DFT results

[PET-MAD-S 1.6 (machine-learned potential)] F₂LiRb (space group C2/c): volume = 15.6 Å³ per atom [experimental value: volume = 15.92 Å³/atom (diffraction)]
[PBEsol+D3] KCsClI (space group P4/mmm), at 0.5 GPa: volume = 42.9 Å³ per atom
[GGA-PBE] InNbO₂ (space group R3̄m): volume = 15.5 Å³ per atom
[PBE+D3(BJ)] MgS₂Sn (space group I4mm): volume = 21.1 Å³ per atom
[GGA-PBE] Co3NiSi4 (space group R3), +3% biaxial strain in the (0001) plane: volume = 11.4 Å³ per atom
[GGA-PBEsol] GaB3N2As2 (space group Amm2): volume = 11.2 Å³ per atom
[revPBE+D3(BJ)] Al₃As₃B₂P₂ (space group Imm2): volume = 17.5 Å³ per atom
[r²SCAN] famatinite (Cu₃S₄Sb), -1% isotropic strain within the (001) plane: volume = 19.2 Å³ per atom [experimental value: unstrained Cu3S4Sb (I-42m): volume = 19.49 Å³/atom (diffraction)]
[GGA-PBEsol] MgCuH3F (space group Amm2): volume = 9.9 Å³ per atom
[GGA-PBEsol] C40 MoSi₂, +1.2% isotropic strain within the (0001) plane: volume = 13.5 Å³ per atom [experimental value: unstrained MoSi2 (I4/mmm): volume = 13.42 Å³/atom (diffraction)]
[PBE+D3] rock-salt SrSe (space group Fm-3m): volume = 30.9 Å³ per atom [experimental value: volume = 30.23 Å³/atom (diffraction)]
[r²SCAN] C₂Cs₂Pt (space group P3̄m1): volume = 29.4 Å³ per atom [experimental value: volume = 28.71 Å³/atom (diffraction)]
[PET-OMat-S+D3(BJ) (machine-learned potential)] STeW (space group R3m), +1% isotropic strain within the (0001) plane: volume = 21.0 Å³ per atom
[PET-OMat-S+D3(BJ) (machine-learned potential)] S₈SnTiZr₂ (space group C2/m), C2/m chemical order, 33% hetero-pairs: volume = 21.8 Å³ per atom
[PBE+D3(BJ)] TaTe₂ (space group P6₃/mmc): volume = 25.8 Å³ per atom [experimental value: TaTe2 (C2/m): volume = 26.32 Å³/atom (diffraction)]
[PBE+D3(BJ)] NbS₄W (space group P6̄m2), -1% isotropic strain within the (0001) plane: volume = 17.7 Å³ per atom
[GGA-PBEsol] AsGaInSb (space group R3m): volume = 28.4 Å³ per atom
[GGA-PBEsol] CaNi2As2 (space group I4/mmm): volume = 16.1 Å³ per atom
[PBE+D4] BN (space group F-43m), +3% uniaxial strain along [111]: volume = 6.0 Å³ per atom [experimental value: unstrained BN (F-43m): volume = 5.91 Å³/atom (diffraction)]
[MACE-MPA-0 (machine-learned potential)] Al₂N₄ZnZr (space group Pm), pressure: 6 GPa: volume = 11.9 Å³ per atom
[r²SCAN] F₄HgNa₂ (space group I4/mmm), pressure: 2 GPa: volume = 16.9 Å³ per atom
[MACE-MPA-0 (machine-learned potential)] BaHf₂O₆Sr (space group Fm3̄m): volume = 14.5 Å³ per atom
[GGA-PBE] Na6AsPSe8 (space group P-4), +0.75% biaxial strain in the (001) plane: volume = 25.7 Å³ per atom
[PET-OMat-S (machine-learned potential)] AlGaIn₆N₈ (space group P3m1), [0001] axis strained uniaxially by -1.5%: volume = 14.6 Å³ per atom